Within PBEsol, hcp Ag in P63/mmc (at 1.5 GPa) is found to have a volume change of -1.238 %. Within PBEsol, wurtzite MgSe is found to have a lowest q = 0 optical phonon frequency ν_opt (minus sign if imaginary) of 53.79 1/cm, a directionally averaged lattice thermal conductivity κ_L at 300 K of 16.03 W/(m K), a κ_ph(300 K) perpendicular to the c axis of 15.05 W/(m K), a κ_L along the c axis at 300 K of 17.99 W/(m K) and a mean κ_lat of the monoisotopic crystal at T = 300 K of 17.08 W/(m K). GaSb (biaxial ε_∥ = -2.4%, (001) plane) was studied in PBEsol, where its Voigt–Reuss–Hill shear modulus equals 31.06 GPa, its Young's modulus (Voigt–Reuss–Hill average) equals 79.21 GPa, its elastic strain energy equals 9.396 meV per atom, its ⟨σ_∥⟩ (tension positive) equals -2.212 GPa, its VRH Poisson's ratio equals 0.275 and its v_L (polycrystal) equals 4.180 km s⁻¹. As measured, unstrained GaSb (F-43m) has a shear modulus of 34.2 GPa (isotropic average of measured elastic constants), a Young's modulus of 85 GPa (polycrystal, 298 K) and a longitudinal speed of sound of 4.26 km/s (298 K). As measured, unstrained GaSb (sphalerite, F-43m) has a Poisson's ratio of 0.3. Within PBEsol, OsAl2 in I4/mmm is found to have a C33 of 354.9 GPa, a C44 of 195.5 GPa, a VRH Poisson's ratio of 0.200, a v_L (polycrystal) of 6.390 km s⁻¹, a speed of sound (shear waves, polycrystal) of 3.914 km s⁻¹ and an elastic-constant Debye temperature T_D of 536.8 K. Sn3Se2Te in P-3m1 was studied in LDA, where its E_f equals -0.4 eV per atom. Within PBEsol, face-centered cubic Li is found to have a ρ(300 K) of 10 uOhm cm. As measured, Li (Im-3m) has a resistivity of 8.55 μΩ cm (273 K, conductivity). Within GW (G₀W₀@LDA), rock-salt NaBr is found to have a calculated band-gap energy of 6.6 eV. Experimentally, NaBr (Fm-3m) has a band gap of 7.1 eV. In3P2As in P3m1 was studied in PBEsol, where its E_f equals -0.2 eV per atom. MgZnO2 in P-4m2 was studied in PBEsol, where its E_f equals -2.1 eV per atom. Within PBE, YSeF in R-3m is found to have a calculated band-gap energy of 2.7 eV. Within MS2, hexagonal diamond Si in P63/mmc (+1.5% uniaxial strain along [11-20]) is found to have an elastic strain energy of 2.536 meV per atom and a tension-positive uniaxial stress of 2.720 GPa. Be2ZnCu3 in P-3m1 was studied in PBEsol, where its calculated band-gap energy equals 0.0 eV. Within PBEsol, δ-Al3Ni2 in P-3m1 is found to have an electronic DOS in a window of about ±0.2 eV centered on the Fermi energy of 0.259 states/eV per atom, a ħω_p (directional average) of 5.376 eV, a Drude ħω_p (ab-plane component) of 5.759 eV, a Drude ħω_p (c-axis component) of 4.513 eV, an orientation-averaged ρλ product of 13.42 10⁻¹⁶ Ω m² and a basal-plane ρλ of 11.74 10⁻¹⁶ Ω m². Within PBEsol, ZrTiC in R3m is found to have a basal-plane ρλ of 12.81 10⁻¹⁶ Ω m² and a (ρλ)_c of 22.34 10⁻¹⁶ Ω m². Within PBEsol, Ti2Fe in I4/mcm (lattice fixed to that of Zr2Fe) is found to have a nearest-neighbor distance averaged over all atoms of 2.657 Å and a mean bond length between the Ti site and its 4 nearest neighbours of 2.657 Å. MgGeN2 in P3m1 was studied in HSE06, where its calculated band-gap energy equals 1.4 eV. Experiment gives MgGeN2 (Pna21) a band gap of 4.28 eV (film, optical transmittance). Within SevenNet-l3i5 (machine-learned potential), IrAl3 in P63/mmc (biaxial ε_∥ = -4.5%, (0001) plane) is found to have an elastic strain energy of 68.24 meV per atom and a ⟨σ_∥⟩ (tension positive) of -16.48 GPa. rock-salt CaS (biaxial ε_∥ = +1.6%, (111) plane) was studied in GW (G₀W₀@LDA), where its calculated minimum direct band gap equals 4.965 eV. Measurements on unstrained CaS (Fm-3m) find a smallest direct gap of 5.3 eV. NaNCO in R3m was studied in SevenNet-0 (machine-learned potential), where its cell volume per atom equals 15 Å³/atom. Experimentally, it has a volume of 13.93 Å³/atom (diffraction). LaScO3 in P-6m2 (at 6 GPa) was studied in B3LYP, where its calculated band-gap energy equals 3.3 eV. In experiments on LaScO3 (Pnma) at ambient pressure, the band gap is 6.0 eV (onset of optical conductivity). Within PBE, rock-salt LiBr is found to have a cell volume per atom of 21 Å³/atom. When it is measured, the volume is 20.81 Å³/atom (diffraction). β-Sn (biaxial ε_∥ = -0.8%, (001) plane) was studied in LDA, where its electronic DOS in a window of about ±0.2 eV centered on the Fermi energy equals 0.463 states/eV per atom and its mean Fermi velocity ⟨v_F⟩ equals 12.88 10⁵ m/s. Within r2SCAN, C15 ScAl2 is found to have an electronic DOS in a window of about ±0.2 eV centered on the Fermi energy of 0.556 states/eV per atom. Within PBEsol, zinc-blende ZnS (biaxial ε_∥ = -2%, (001) plane) is found to have a Voigt–Reuss–Hill shear modulus of 34.10 GPa, a Young's modulus (Voigt–Reuss–Hill average) of 90.31 GPa, an elastic strain energy of 5.367 meV per atom, a VRH Poisson's ratio of 0.324 and a v_L (polycrystal) of 5.526 km s⁻¹. In the lab, unstrained ZnS (F-43m) shows a Young's modulus of 73.8 GPa (multispectral grade, hot isostatically pressed). In the lab, unstrained ZnS (cubic, F-43m) shows a shear modulus of 33 GPa (polycrystal, 293 K, isotropic average from single-crystal data). In the lab, unstrained ZnS (sphalerite, F-43m) shows a Poisson's ratio of 0.29 (CVD material) and a longitudinal speed of sound of 5.38 km/s (isotropic polycrystal average).